Simulation summary

BaAl$_4$Se$_7$ (space group Pc, No. 7) was studied in DFT-HSE06, where its calculated band gap equals 3.48 eV.
Within DFT-HSE06, LaBiO$_3$ (space group R3c, No. 161) is found to have a calculated band gap of 4.39 eV.
Pt$_2$Bi$_3$Sb (space group P2$_1$, No. 4) was studied in HSE06 with spin-orbit coupling, where its calculated band gap equals 0.00 eV.
Ca$_2$Mg$_5$Si$_8$O$_{22}$F$_2$ (space group C2/m, No. 12) was studied in DFT-HSE06, where its calculated band gap equals 7.06 eV.
Within DFT-HSE06, V$_4$O$_7$ (space group P$\bar{1}$, No. 2) is found to have a calculated band gap of 1.95 eV. When it is measured, the band gap is 0.15 eV.
P4S10 (space group P-1) was studied in GW (G₀W₀@r²SCAN), where its calculated band gap equals 4.17 eV.
Within DFT-HSE06, Bi$_3$InSe$_6$ (space group R3m, No. 160) is found to have a calculated band gap of 0.97 eV. In the lab, Bi1.5In0.5Se3 (alloy, R-3m) shows a band gap of 0.6 eV (film, optical).
Mn$_3$Ga$_2$O$_8$ (space group C2/m, No. 12) was studied in DFT-HSE06, where its calculated band gap equals 2.25 eV.
Within DFT-HSE06, NaInTe$_2$ (space group I4/mcm, No. 140) is found to have a calculated band gap of 1.41 eV.
Within DFT-HSE06, Zr$_2$ON$_2$ (space group C2/m, No. 12) is found to have a calculated band gap of 2.89 eV.
ZrS$_2$Br$_2$ (space group C2/m, No. 12) was studied in DFT-HSE06, where its calculated band gap equals 2.34 eV.
In$_2$GeSe$_4$ (space group C2/c, No. 15) was studied in DFT-HSE06, where its calculated band gap equals 0.21 eV.
Ga2GeTe (space group I-42d) was studied in DFT-PBEsol, where its calculated band gap equals 0.24 eV.
Within DFT-HSE06, Cu2InAlS4 (space group I-4) is found to have a calculated band gap of 2.11 eV.
Sr$_2$OTe (space group P4/nmm, No. 129) was studied in DFT-HSE06, where its calculated band gap equals 2.80 eV.
Mg$_2$Nb$_2$O$_7$ (space group P2$_1$/c, No. 14) was studied in DFT-HSE06, where its calculated band gap equals 4.56 eV.